Within PBEsol, Co2NiCu2 (R-3m) is found to have a lattice constant a of 2.465 Å, a lattice constant c of 30.65 Å, a density of 9.376 g/cm³ and a mean distance to the nearest neighbour of 2.450 Å.
Within PBEsol, RhCo6Pt (P4/mmm) (biaxially strained by -1.5% in the (100) plane) is found to have a lattice constant c of 7.076 Å, a density of 11.76 g/cm³, a mean distance to the nearest neighbour of 2.498 Å, a shortest distance from Rh to its first shell of neighbours of 2.489 Å, a longest distance from Rh to its first shell of neighbours of 2.550 Å and a strain normal to the (100) plane of 1.815 %.
Within PBEsol, C15 NbCo2 (Fd-3m) (uniaxial [001] strain of -3%) (remark: doubtful: the average over energy may be far from the value at the Fermi level itself, and can even change the other way) is found to have a density of states within about 0.2 eV of the Fermi level of 1.538 states/eV per atom.
Within HSE06, BaSnO3 (R-3) (at 10 GPa) is found to have a change in volume of -8.186 %.
KAlSeS (P1) was studied in r2SCAN, where its volume equals 28.4 Å³/atom.
Within EAM (force field), Cu5Pt3 (P4/mmm) is found to have a shear modulus (Hill average) of 45.35 GPa, a Young's modulus (Hill average) of 124.9 GPa, an elastic constant C11 of 250.9 GPa, an elastic constant C12 of 106.0 GPa, an elastic constant C13 of 154.8 GPa and an elastic constant C33 of 195.0 GPa.
lithium aluminum selenide (LiAlSe2) (Pmm2) was studied in DSH, where its onset of strong absorption (10 per μm) equals 5.504 eV, its reflectance at 589 nm equals 13.41 %, its refractive index at 589 nm equals 2.156, its extinction coefficient at 589 nm equals 0.000, its refractive index at 193 nm equals 3.442 and its extinction coefficient at 193 nm equals 1.020.
Within r2SCAN, Mg3Zn3P4 (P-43m) is found to have a volume of 19.4 Å³/atom.
V4ZnC2As (P-6m2) was studied in r2SCAN+rVV10, where its calculated band gap equals 0.00 eV.
CrRu2MgZn (Pmmn) (+2.25% biaxial (100) strain at constant perpendicular cell length) was studied in r2SCAN, where its mean distance to the nearest neighbour equals 2.575 Å, its shortest distance from Cr to its first shell of neighbours equals 2.490 Å and its longest distance from Cr to its first shell of neighbours equals 3.150 Å.
Within HSE06, ordered Cs0.5Rb0.5MgSb0.75As0.25 (I4mm) is found to have a formation energy of -0.69 eV/atom.
Within HSE06, Ca2CdPBi (Cmc2_1) is found to have a calculated smallest direct gap of 0.856 eV.
TiW2Mo4Al (R3m) (uniaxial [0001] strain of +1%) was studied in PBEsol, where its volume equals 15.3 Å³/atom.
YHfZr6Cu4 (I4mm) was studied in HSE06, where its calculated band gap equals 0.00 eV.
Within rVV10, C4H10N4O2 (P2_1/c) (sheared by +1.8% between the [010] and [001] axes) is found to have an energy relative to the unstrained cell of 0.075 meV/atom and a shear stress of 0.158 GPa.
Ga2Al3AsSb4 (Cm) (-2% uniaxial strain along [010]) was studied in r2SCAN, where its hole mass (harmonic mean over directions) equals 0.155 m_e, its energy relative to the unstrained cell equals 3.297 meV/atom and its uniaxial stress, positive in tension equals -1.883 GPa.
Within r2SCAN, orthorhombic zinc silicon nitride is found to have a density of 4.901 g/cm³, a mean distance to the nearest neighbour of 1.813 Å, a lattice constant a of 5.238 Å, a lattice constant b of 6.256 Å, a lattice constant c of 5.025 Å and a mean distance from the Si site to its 4 nearest neighbours of 1.745 Å. Measurements on it find a = 5.246, b = 6.28, c = 5.022 Å (powder XRD, on the paper's own axes).
CaSiSe3 (Pm-3m) was studied in GAM, where its bulk modulus equals 50 GPa.
TiRhCoCd (F-43m) was studied in r2SCAN (remark: doubtful: it includes the strain energy of another functional's geometry), where its formation energy equals -0.25 eV/atom.
Zr2Ti2Hg (Cmmm) was studied in SOGGA, where its formation energy equals -0.08 eV/atom.
M'-lutetium tantalate (biaxially strained by -1.5% in the (010) plane) was studied in HSE06 (remark: doubtful: the result may have an error that comes from the set-up or the analysis), where its median energy of the optical transitions equals 10.77 eV.
Ti3Nb3Ge4 (Amm2) (biaxially strained by +1% in the (001) plane) was studied in SevenNet-l3i5 (machine-learned potential), where its volume equals 16.9 Å³/atom.
Within HSE06, Hf2FePtSb2 (I-42d) (biaxially strained by +1.2% in the (001) plane) is found to have a lattice constant a of 6.276 Å, a lattice constant c of 12.16 Å, a density of 11.81 g/cm³, a mean distance to the nearest neighbour of 2.649 Å, a shortest distance from Hf to its first shell of neighbours of 2.644 Å and a longest distance from Hf to its first shell of neighbours of 3.334 Å.
Mg2Ti3GaO8 (R-3m) (constrained to the Mg2Al3GaO8 lattice) was studied in HSE06, where its density of states within about 0.4 eV of the Fermi level equals 0.219 states/eV per atom.